Computed values

| Formula | Space group | Case | measured | Functional | Remark | Result |
|---|---|---|---|---|---|---|
| InGa$_{2}$PSb$_{2}$ | Imm2 | - | - | DFT (PBEsol) | - | volume 27.4 Å³/atom |
| (10-10)-oriented Mg$_{3}$SSe$_{2}$ surface | P-3m1 | film 13.1 angstroms in thickness | - | LAK | doubtful: it includes the strain energy of another functional's geometry | surface energy 1.01 J/m2 |
| BaAl$_{4}$ | I4/mmm | gallium on the aluminum site (5-fold site), biaxial ε$_{∥}$ = +1.5% on (001), doping level 1/20 | - | PET-OMat-S (machine-learned potential) | - | substitution energy -0.33 eV |
| (001)-oriented Al$_{4}$GeO$_{8}$ surface | C2/m | film 22.8 angstroms in thickness | - | DFT (PBE) | - | mean distance to the nearest neighbour 1.805 Å; distance between the film's outermost nuclei 22.06 Å; shortest distance between two atoms 1.726 Å |
| MoSi2-type Hf2Cu | I4/mmm | under -0.8% of biaxial strain in the (001) plane | - | DFT (PBEsol) | - | density of states within about 0.4 eV of the Fermi level 0.586 states/eV per atom |
| ordered Zr$_{0.4}$Ti$_{0.6}$N | C2/m | - | - | SevenNet-l3i5 (machine-learned potential) | without LO-TO splitting | highest zone-center phonon frequency 597 cm-1 |
| ordered Sn$_{0.125}$Si$_{0.875}$ | R3m | neutral hydrogen in an interstitial position, 32-atom supercell, Sn-rich conditions | - | DFT-LDA | doubtful: it includes the strain energy of another functional's geometry | formation energy 0.95 eV |
| CaAgP | P-62m | Zn substituting for Ag, 1 in 9 | - | DFT (PBE) | doubtful: it includes the strain energy of another functional's geometry | substitution energy 0.68 eV |
| ordered HfSe$_{0.25}$S$_{1.75}$ | P3m1 | - | - | PBE+D3(BJ) | - | formation energy -1.65 eV/atom |
| (110)-oriented tetragonal tin monophosphide surface | - | film 5.4 angstroms in thickness | - | PBEsol+D3 | - | work function 4.66 eV |
| Cu | Fm-3m | (110) surface, 7.5 Å film | Cu (Fm-3m): mean surface energy 1.725 J/m² (crystal-vapor) | SevenNet-l3i5 (machine-learned potential) | - | surface energy 1.62 J/m2 |
| SnCuO$_{2}$ | - | nanosheet | - | DFT (PBE) | - | work function 5.15 eV |
| LuNi2B2C | I4/mmm | (100) surface, 5.2 Å film | - | MACE-MPA-0 (machine-learned potential) | - | surface energy 2.08 J/m2 |
| SnMoS$_{4}$ | Pmmn | - | - | r2SCAN+rVV10 | doubtful: it includes the strain energy of another functional's geometry | formation energy -0.46 eV/atom |
| (110)-oriented ordered LiCl$_{0.5}$Br$_{0.5}$ surface | P4/mmm | film 21.4 angstroms in thickness | - | PBE+D3(BJ) | - | ionization energy 6.86 eV |
| Lu3Sc5Te | P-62m | - | - | SevenNet-0 (machine-learned potential) | - | bulk modulus 59 GPa |
| hafnium metal | - | (10-10) surface slab, ca. 11 Å thick | - | DFT (PBEsol) | - | work function 3.51 eV |
| Sr$_{4}$Zr$_{3}$SnO$_{12}$ | P4/m | - | - | DFT (PBE) | - | formation energy -3.02 eV/atom |
| (11-20)-oriented 3R-calcium disilicide surface | R-3m | film 7.6 angstroms in thickness | - | r2SCAN meta-GGA | - | density of states within about 0.2 eV of the Fermi level 0.580 states/eV per atom |
| Sn2GeS2Se4 | - | neutral Ge-on-Sn antisite (next to 3 S and 3 Se) in a sheet, 27-atom cell | - | r2SCAN meta-GGA | doubtful | ionization energy 6.04 eV |
| ordered Hf$_{0.5}$Ti$_{0.5}$O$_{2}$ | I-4m2 | - | - | r2SCAN meta-GGA | doubtful | mean electron effective mass 0.85 m_e |
| ordered Ga$_{0.4}$Al$_{0.6}$P$_{0.6}$As$_{0.4}$ | Cm | - | - | DFT (PBEsol) | - | lowest optical phonon at the zone centre (negative if imaginary) 76.18 cm⁻¹ |
| rock-salt YN | Fm-3m | (110) surface, 6.9 Å film | bulk YN (Fm-3m): smallest direct gap 1.45 eV (powder, optical absorption edge) | DFT-LDA | - | calculated smallest direct gap 0.929 eV |
| Hf$_{2}$ZrS$_{5}$Te | Cm | nanosheet, thickness 1 layer | - | PBE+D3(BJ) | - | formation energy -1.45 eV/atom |
| CdHgSSe | R3m | Te substituting for Se, 1 in 7 | - | DFT (PBEsol) | - | lattice constant a 4.256 Å; lattice constant c 20.85 Å; mean distance from the doped site to its 4 nearest neighbours 2.770 Å; change in volume per atom 1.436 % |
| PdSeS | P2$_{1}$/c | neutral palladium vacancy (site 2 of 2), simulation box of 24 atoms | - | rev-vdW-DF2 | - | mean outward shift of the defect site's first shell of neighbours 0.046 Å; largest shift of a host atom 0.180 Å |
| NbWS2Se2 | P-6m2 | Cl substituting for Se, 25% Cl | - | r2SCAN meta-GGA | doubtful | density of states within about 0.4 eV of the Fermi level 0.206 states/eV per atom |
| (001)-oriented Cu$_{2}$As surface | P4/nmm | film 17.8 angstroms in thickness | - | DFT-LDA | - | work function 5.05 eV |
| Sn$_{9}$Pb$_{3}$O$_{16}$ | C222 | - | - | DFT (PBEsol) | doubtful: the gap is so narrow that the bands may be inverted | hole mass (harmonic mean over directions) 0.860 m_e |
| anhydrite (CaSO4) | Cmcm | (001) surface, 10.5 Å film | - | DFT (PBEsol) | - | calculated band gap 5.56 eV |
| aluminium antimonide | - | neutral antimony vacancy, simulation box of 32 atoms | undoped AlSb (zincblende, F-43m): band gap 1.6 eV (0 K) | PBE+D4 | - | calculated widest gap near the Fermi level 0.416 eV; calculated gap between filled and empty levels 0.000 eV |
| ordered K$_{0.5}$Na$_{0.5}$Ta$_{0.5}$Nb$_{0.5}$O$_{3}$ | R3m | - | - | DFT (PBE) | - | formation energy -2.66 eV/atom |